Computed values

ZnIn₂SiO₆ (I4/m, tetragonal) by PBE0@PBE (remark: doubtful: the step to a band edge, which was taken from another method's bands, may not hold here) → calculated energy band gap 2.85 eV
HfZrSiGeTe₈, two-dimensional crystal, +1% uniaxial strain along a shortest lattice vector by SevenNet-l3i5 (machine-learned potential) → energy relative to the unstrained structure 0.417 meV per atom, uniaxial membrane stress (negative in compression) 0.361 N/m
Y₃Ni₁₃B₂ (P6/mmm, hexagonal), at 1.5 GPa by DFT-PBEsol → a-axis length 4.860 Å, length of lattice vector c 10.76 Å, mass density 7.934 g/cm3, mean nearest-neighbour distance 2.297 Å, shortest bond length from Y to its first coordination sphere 2.806 Å, longest Y bond length in the first coordination shell 3.197 Å [experimental value: Y3Ni13B2 (P6/mmm) at ambient pressure: a = 4.958 Å (298 K)]
YIn₂N₃ (Immm, orthorhombic) by mBJ → orientationally averaged effective hole mass (harmonic average) 0.539 m₀
PTaC₂ (P3m1, trigonal) by PET-MAD-S 1.6 (machine-learned potential) (remark: doubtful: it relaxed to a cell whose proportions differ from the given one's by over 8%) → ΔHf 0.38 eV atom⁻¹
CuI, two-dimensional crystal by DFT-PBE (remark: without LO-TO splitting) → ω_max(Γ) 161 cm^-1
Hf₃ZrCN₃ (Pmm2, orthorhombic), -3% biaxial strain in the (001) plane, other dimensions held by LAK → calculated energy band gap 0.00 eV
anti-NiAs-type NbN, at 10 GPa by DFT-PBEsol → atomic volume 10.1 Å³/atom [experimental value: NbN (P63/mmc) at ambient pressure: volume 10.55 Å³/atom (diffraction)]
Lu₂AsBi (R3̄m, rhombohedral) by MACE-MPA-0 (machine-learned potential) → polycrystalline shear modulus in the Voigt-Reuss-Hill approximation 36.63 GPa, E_VRH 92.60 GPa, single-crystal elastic constant C11 104.2 GPa, single-crystal elastic constant C12 35.61 GPa, single-crystal elastic constant C13 50.88 GPa, single-crystal elastic constant C33 107.8 GPa
stannite Cu2CdSnS4 (I-42m), +2.4% biaxial strain in the (001) plane by DFT-r2SCAN → calculated energy band gap 0.19 eV [experimental value: unstrained Cu2CdSnS4 (I-42m): band gap 1.38 eV]
LiMnAs (P4/nmm, tetragonal) by DFT-r2SCAN → calculated energy band gap 0.53 eV
GdPt₂In₇ (I4/mmm, tetragonal) by PBE+U → ΔHf -0.47 eV atom⁻¹
B₆N₅Sb (Amm2, orthorhombic) by GFN1-xTB (tight binding) → atomic volume 10.4 Å³/atom
VTaGe₂ (R3̄m, rhombohedral) by MACE-MPA-0 (machine-learned potential) → ΔHf 0.05 eV atom⁻¹
Mn₂PBr (Cm, monoclinic), +1% uniaxial strain along [100] by DFT-PBE → longest P bond length in the first coordination shell 2.477 Å, mean transverse normal strain -0.257 %
Pt₂Sb (P4/nmm, tetragonal) by SevenNet-l3i5 (machine-learned potential) → single-crystal elastic constant C11 139.2 GPa, single-crystal elastic constant C12 124.9 GPa, single-crystal elastic constant C13 132.7 GPa, single-crystal elastic constant C33 230.2 GPa, single-crystal elastic constant C44 -13.49 GPa
tetragonal CsO2 (I4/mmm), -1% biaxial strain in the (001) plane by AM05 → atomic volume 23.0 Å³/atom [experimental value: unstrained CsO2 (I4/mmm): volume 24.55 Å³/atom (diffraction)]
cristobalite-type BPO₄ (I4̄, tetragonal), -0.5% uniaxial strain along [110] by DFT-r2SCAN → static dielectric constant ε0 4.8
Co4GeSi (P-6m2) by DFT-PBE → ΔHf -0.21 eV atom⁻¹
NaLiSbNbS₆ (R3, rhombohedral), on the lattice of NaLiPNbS6 by DFT-PBE → mean nearest-neighbour distance 2.474 Å, average Sb-site bond length (3 nearest neighbors) 2.467 Å
NbO₂ (C2/m, monoclinic) by DFT-r2SCAN → atomic volume 13.5 Å³/atom [experimental value: NbO2 (I41/a): volume 11.68 Å³/atom (diffraction)]
SnGeO₄ (Pmn2₁, orthorhombic), -2.4% biaxial strain in the (001) plane, other dimensions held by PET-OMat-S (machine-learned potential) → energy relative to the unstrained structure 19.25 meV per atom, ⟨σ∥⟩ (tension positive) -12.02 GPa
MgCdZn₂O₄ (Cm, monoclinic) by MACE-MPA-0 (machine-learned potential) → atomic volume 13.4 Å³/atom
LaTaO₄ (I4̄m2, tetragonal), +1% uniaxial strain along [110] by GW (G0W0 from PBE) → calculated lowest direct bandgap 4.360 eV